Crystal & Space group & System & Functional & Result & experimental value \\
\hline
AgAuB₂C₂ & P-3m1, trigonal & -2% biaxial strain in the (0001) plane & rev-vdW-DF2 & mean atomic volume 10.9 Å^3/atom & - \\
BaPbTi₂S₆ & P4/mmm, tetragonal & - & MACE-MPA-0 (machine-learned potential) & mean atomic volume 22.0 Å^3/atom & - \\
ordered W₀.₇₅Mo₀.₂₅S₂ & Pmm2, orthorhombic & -1.2% biaxial strain in the (010) plane & CHGNet 0.3.0+D3(BJ) (machine-learned potential) & energy relative to the unstrained structure 4.033 meV per atom; mean in-plane stress σ∥ (positive = tensile) -2.793 GPa & - \\
NbS₂Cl₂ & - & two-dimensional crystal & HSE06@PBE & ionization potential 6.02 eV & - \\
PbCdSe₂ & P3m1, trigonal & - & TPSS & harmonic average of the effective mass of holes over crystal directions 0.658 m₀ & - \\
PbGe2SiS5 & Cm & - & MACE-MPA-0 (machine-learned potential) & formation enthalpy -0.26 eV per atom & - \\
Ni₃CuAl₄ & R-3m, rhombohedral & +2% biaxial strain in the (0001) plane & r2SCAN & near-Fermi-level density of states (DOS, window half-width ≈ 0.2 eV) 0.332 states/eV per atom & - \\
HfNbN₂ & P4/mmm, tetragonal & -1% uniaxial strain along [100] & PBEsol & c 4.444 Å; ρ_calc 11.43 g cm⁻³; avg. NN distance rNN 2.213 Å; distance from hafnium to the closest atom in its first coordination shell 2.213 Å; longest Hf bond length in the first coordination shell 2.222 Å; average transverse strain 0.358 % & - \\
HfSnS2Se2 & P3m1 & - & PBE+D3(BJ) & mean atomic volume 23.6 Å^3/atom & - \\
ZnSnO₂ & Pmm2, orthorhombic & - & SevenNet-l3i5+D3(BJ) (machine-learned potential) & formation enthalpy -1.18 eV per atom & - \\
W₅Ge₃ & P6₃/mcm, hexagonal & +1% biaxial strain in the (10-10) plane & r2SCAN & near-Fermi-level density of states (DOS, window half-width ≈ 0.4 eV) 0.659 states/eV per atom & - \\
wurtzite CdS & P6₃mc, hexagonal & -1.5% biaxial strain in the (0001) plane & PBE & mean atomic volume 25.7 Å^3/atom & unstrained CdS (P63mc): volume 25.12 Å³/atom (diffraction) \\